DFT results

According to PBEsol, a neutral O vacancy (site 7 of 8) in Al2TaVO8 (Cm) (36-atom cell) has a total magnetization of the cell of 2 μB.

At the r²SCAN level, Sn₂SiGe₃(112̄0) (P3m1, No. 156) (H-terminated 8.4 Å slab) shows an E_surf with the bulk solid and H₂ molecules as reference states of 0.273 J/m2.

According to PBE, In₆As₅Sb (P3m1, No. 156) has a formation enthalpy of -0.22 eV/atom.

At the PBE level, a neutral barium vacancy (VBa) in BaZrO₃ (I4/mcm, No. 140) (30-atom supercell) (remark: doubtful) shows a total magnetization of the cell of 1.977 μB.

According to LDA, indium on the magnesium site (InMg) (site 2 of 2) in Mg₆AlSn (P6̄m2, No. 187) (1-in-18 replacement) (remark: doubtful: it includes the strain energy of another functional's geometry) has an energy of substitution of 0.01 eV.

At the PBEsol level, PbZnS₂(010) (Cm, No. 8) (7.5 Å thick layer) (remark: doubtful: the cells may differ in a second way, such as a distortion that only some of them made, so their differences needn't come from the stated change) shows a γ_surf of -0.01 J/m2.

At the PBE0@PBE level, CsBaI₃(010) (Pnma, No. 62) (5.2 Å thick layer) shows a valence band maximum below the vacuum level of 7.48 eV.

At the HSEsol level, MgHgSeTe(112̄0) (P3m1, No. 156) (8.9 Å thick layer) shows a calculated bandgap energy of 2.03 eV.

According to PBEsol, YLuZn₁₇ (R3m, No. 160) has a calculated bandgap energy of 0.00 eV.

According to LDA (VWN), δ-HfN has an electronic density of states near the Fermi level (within about 0.4 eV) of 0.296 states/eV per atom.

At the vdW-DF-cx level, NbWSi₄(100) (Cmmm, No. 65) (6.9 Å thick layer) (remark: doubtful: it includes the strain energy of another functional's geometry) shows a γ_surf of 2.64 J/m2.

At the PBEsol level, orthorhombic PtSi shows a formation enthalpy of -0.74 eV/atom. Experiment gives it a formation enthalpy of -120 kJ/mol (298.15 K).

At the PET-OMat-S+D3(BJ) (machine-learned potential) level, 2H beta-GaSe shows an atomic volume of 24.6 Å^3/atom. In the lab, GaSe (P63/mmc) shows a volume of 24.13 Å³/atom (diffraction).

At the PBEsol level, RuIr₂(0001) (P3̄m1, No. 164) (6.7 Å thick layer) shows a work function φ of 5.32 eV.

According to r²SCAN, a neutral titanium vacancy (VTi) in ordered Hf₀.₅Ti₀.₅O₂ (I4̄m2, No. 119) (30-atom supercell) has an average outward relaxation of the first-neighbor shell around the defect of 0.175 angstrom and a maximum host-atom displacement Δr_max of 0.820 angstrom.

According to LDA, a (110)-oriented film of HfRu (ca. 9 Å thick, outermost hafnium exchanged for zirconium) has a work function φ of 4.52 eV.

According to r²SCAN, the (110) surface of TiRuNiAl (P4mm) (4.3 Å film) has a work function φ of 4.60 eV.

At the PBE level, a neutral yttrium self-interstitial (Yᵢ) in YTaO₄ (P2₁, No. 4) (24-atom supercell) shows a maximum host-atom displacement Δr_max of 0.508 angstrom.

At the PET-OMat-S (machine-learned potential) level, Ga substituting for Si in Ge3Si (P-4m2) (1 in 16) shows an energy of substitution of 0.06 eV.

At the PBEsol level, Cd₂P₃I (C2/c, No. 15) shows a lattice parameter a of 8.216 angstrom, a lattice parameter b of 9.259 angstrom, a lattice constant c of 7.476 angstrom, a mass per unit volume of 5.269 g/cm³, an average nearest-neighbor distance of 2.451 angstrom and a β angle of the conventional unit cell of 99.73 degrees. In the lab, it shows a = 8.243, b = 9.334, c = 7.516 Å (on the paper's own axes).

At the PBEsol level, BaBiO₂Cl (Cmcm, No. 63) shows a mass per unit volume of 6.438 g/cm³, an average nearest-neighbor distance of 2.497 angstrom, a lattice parameter a of 5.854 angstrom, a lattice parameter b of 12.82 angstrom, a lattice constant c of 5.688 angstrom and an average distance from Bi to its 4 nearest neighbors of 2.196 angstrom. Experimentally, it has a = 5.88, b = 12.945, c = 5.677 Å (single crystal, single-crystal X-ray diffraction, on the paper's own axes).

According to PBEsol, Ga₃Al₂InN₆ (P31m, No. 157) has an incompressibility of 183 GPa.

At the PBE+D3(BJ) level, ordered WSe₁.₂₅Te₀.₇₅ (P3m1, No. 156) shows a lattice parameter a of 3.360 angstrom and a lattice constant c of 26.27 angstrom.

According to PBE, TiMoS3Se (P3m1) has an electronic density of states near the Fermi level (within about 0.4 eV) of 0.278 states/eV per atom.

According to MACE-MPA-0 (machine-learned potential), lutetium on the scandium site (LuSc) in ScNbCo₂Sb₂ (R3m, No. 160) (1-in-4 replacement) has an energy of substitution of 0.25 eV.

At the SevenNet-0 (machine-learned potential) level, tungsten on the niobium site (WNb) (next to 3 C and 3 N) in Nb₃CN₂ (P6̄m2, No. 187) (1-in-12 replacement) shows an energy of substitution of 1.22 eV.

According to PBE, B1 YN(001) (7.4 Å thick layer) has a calculated min. direct gap of 0.351 eV. When bulk YN (Fm-3m) is measured, the smallest direct gap is 1.45 eV (powder, optical absorption edge).

According to TPSS, rock-salt MgTe(001) (17.9 Å thick layer) (remark: doubtful: it includes the strain energy of another functional's geometry) has a γ_surf of 0.26 J/m2.

According to r2SCAN+D3(BJ), SrBiO₂I(100) (Cmcm, No. 63) (5.9 Å thick layer) (remark: doubtful: it includes the strain energy of another functional's geometry) has a γ_surf of 0.87 J/m2.

At the PBEsol level, CuCrS₂(112̄0) (R3m, No. 160) (5.2 Å thick layer) shows an average nearest-neighbor distance of 2.232 angstrom, a slab thickness d between the centres of the outermost atoms of 3.686 angstrom and a shortest nearest-neighbor distance of 2.175 angstrom.

According to PBE, a neutral oxygen vacancy (VO) (next to 3 Mn and 1 Zn) in Zn₂Mn₃O₈ (P6₃mc, No. 186) (26-atom supercell) (remark: doubtful: the moment doesn't fit the electron count, so bands are partly filled on this k-mesh) has a total magnetization of the cell of 19.74 μB and a maximum spin magnetic moment on a single atom of 2.817 μB.

At the PBEsol+D3 level, Ga₂Al₃AsSb₄(112̄0) (R3m, No. 160) (8.6 Å thick layer) shows a valence band maximum below the vacuum level of 4.73 eV.